Compound; Space group; System; Theory; Remark; Result; expt.
In2Al2AsSb3; Pmm2; -; r²SCAN; -; formation energy per atom -0.28 eV atom⁻¹; -
HfO2 (hafnium dioxide); P-3m1; atomically thin sheet, number of layers: 1; r²SCAN; -; ionization potential 8.29 eV; -
Sn2Ge3CSi4; Cm; -; LDA; doubtful: it includes the strain energy of another functional's geometry; enthalpy of mixing ΔH_mix from the Cm end members SnGe2Si2 and SnC2Si2 105.4 meV atom⁻¹; -
BiLiBr4; C2/m; atomically thin sheet, number of layers: 1; HSE06@PBE; -; theoretical bandgap 3.34 eV; -
L10 CuNi; -; (110)-oriented surface, 7.0 Å thick film; GGA-PBE; -; workfunction 4.62 eV; -
graphite (carbon); P6_3/mmc; -; rev-vdW-DF2; -; V/N 8.8 Å^3/atom; volume 8.82 Å³/atom (diffraction)
Al5Mo; P6_322; (10-10)-oriented surface, 12.7 Å thick film; r²SCAN; -; workfunction 4.09 eV; -
CuSnPF; P4/mmm; -; PET-MAD-S 1.6 (machine-learned potential); -; "arithmetic mean of the Voigt and Reuss shear moduli 35.17 GPa; Young's modulus E in the Hill approximation 90.92 GPa; second-order elastic constant C11 98.14 GPa; second-order elastic constant C12 38.32 GPa; second-order elastic constant C13 34.80 GPa; second-order elastic constant C33 320.1 GPa"; -
MoWS3Te; Imm2; neutral S on the Te site, 24-atom supercell, referenced to the pure elements; MACE-MPA-0+D3(BJ) (machine-learned potential); -; formation energy E_f -1.51 eV; -
I-aurous bromide; -; -; GW (G0W0@PBEsol); -; theoretical bandgap 2.40 eV; -
HgZnSeTe; P3m1; (11-20) surface, 6.4 Å film; r²SCAN; -; conduction band minimum below the vacuum level 3.80 eV; -
PtIrGe2; Pmn2_1; (100)-oriented surface, 3.7 Å thick film; r²SCAN; -; "average distance from each atom to its closest neighbor 2.466 Å; distance between the top and bottom atomic planes of the slab 2.629 Å; shortest interatomic distance 2.466 Å"; -
In2ScAlO6; P-6m2; neutral Sc vacancy, 40-atom cell; GGA-PBEsol; -; "average displacement of first-nearest-neighbor atoms away from the defect site 0.074 Å; maximum host-atom displacement Δr_max 0.521 Å"; -
Ga4TeSe2S; P3m1; -; PBE+D3(BJ); -; "lattice parameter along the a axis 3.823 Å; length of lattice vector c 15.87 Å"; -
ordered Hf0.5Ti0.5O2; Pmmm; -; r²SCAN; -; "lattice parameter along the a axis 3.098 Å; lattice parameter b 6.649 Å; length of lattice vector c 6.685 Å; ρ_calc 7.002 g/cm3; average distance from each atom to its closest neighbor 2.001 Å; average bond length from Ti to its 6 closest atoms 2.003 Å"; Hf0.5Ti0.5O2 (Pbcn): density 7.21 g/cm³
CdSr3F8; Pm-3m; Ca incorporated on the Cd sublattice, 1/4 substitution; GGA-PBE; -; substitutional energy -5.31 eV; -